DFT results

| Formula | Space group | experiment | Theory | Result |
|---|---|---|---|---|
| Ba3In2O5F2 | I4/mmm, tetragonal | - | HSE06 | HSE06 bulk modulus 94.9 GPa; modulus of rigidity from HSE06 39 GPa; E (HSE06) 103 GPa |
| ordered Cd0.6Zn0.4Te0.2Se0.8 | P1, triclinic | - | HSE06+D3 | HSE06 bulk modulus 59 GPa; modulus of rigidity from HSE06 20 GPa; E (HSE06) 53 GPa; average sound speed v_avg 2.071 km/s; modulus of rigidity for the most compliant shear plane and direction 11.1 GPa |
| CoRuO4 | Cmmm, orthorhombic | - | HSE06 | HSE06 bulk modulus 278 GPa; modulus of rigidity from HSE06 145.3 GPa; E (HSE06) 371 GPa |
| sphalerite ZnSe | - | bulk modulus 62.4 GPa, shear modulus 29.1 GPa, Young's modulus 75.4 GPa (polycrystal, ultrasonic pulse-echo overlap) | HSE06 | HSE06 bulk modulus 62 GPa; modulus of rigidity from HSE06 29 GPa; E (HSE06) 76 GPa |